DFT (PBEsol) gives FeRuV2 [Pmmm, orthorhombic] (SL with (m, n) = (3, 3)) a volume of 12 Å³ per atom.
Experiment gives HfB2 (P6/mmm) a bulk modulus of 222 GPa. hybrid DFT (HSE06) gives hexagonal hafnium diboride a bulk modulus of 261 GPa.
hybrid DFT (HSE06) gives Cl2Eu2FH [P-4m2, tetragonal] (SL with (m, n) = (1, 1)) a largest spin moment on one atom of 6.720 μB.
PET-OMat-S (machine-learned potential) gives Hf3Nb3Sn2 [R-3, rhombohedral] (SL with (m, n) = (2, 2)) a shear modulus (Hill average) of 32.83 GPa, a Young's modulus (Hill average) of 89.92 GPa, a Poisson's ratio (Hill average) of 0.369, a longitudinal speed of sound in a polycrystal of 3.842 km/s, a transverse speed of sound in a polycrystal of 1.750 km/s and an elastic Debye temperature of 215.1 K.
DFT (r2SCAN) gives ordered Ta1.5Nb1.5Pt [R32, rhombohedral] (SL with (m, n) = (1, 1)) a density of states within about 0.4 eV of the Fermi level of 0.969 states/eV per atom.
SOGGA predicts that Cd2Cs2LaS6Sc [C2/m, monoclinic] (SL with (m, n) = (1, 1)) has an onset of strong absorption (10 per μm) of 2.797 eV, a reflectance at 589 nm of 21.76 %, a refractive index at 589 nm of 2.749, an extinction coefficient at 589 nm of 0.000, a refractive index at 193 nm of 2.048 and an extinction coefficient at 193 nm of 1.594.
In experiments on GaPt3 (P4/mbm), the volume is 14.76 Å³/atom (diffraction). PET-MAD-S 1.6 (machine-learned potential) predicts that L12 GaPt3 [Pm-3m, cubic] has a volume of 15 Å³ per atom.
hybrid DFT (HSE06) predicts that LiIr2Sn2 [Pmmn] has a computed band gap of 0.0 eV.
DFT (r2SCAN) predicts that GdInO3 [P-3m1] (2 + 2 superlattice) has a magnetic moment of 1.4 μB per atom.
DFT (LDA) predicts that Co5Ir5W2 [Pmmm, orthorhombic] (SL with (m, n) = (1, 1)) has a density of states within about 0.4 eV of the Fermi level of 1.065 states/eV per atom and a largest spin moment on one atom of 0.000 μB.
r²SCAN+rVV10 gives CdTi [P4/nmm, tetragonal] a density of states within about 0.4 eV of the Fermi level of 0.656 states/eV per atom.
hybrid DFT (HSE06) predicts that BaLaLuO2 [P4/mmm, tetragonal] (SL with (m, n) = (1, 1)) (remark: doubtful: it includes the strain energy of another functional's geometry) has a formation energy of -2.4 eV per atom.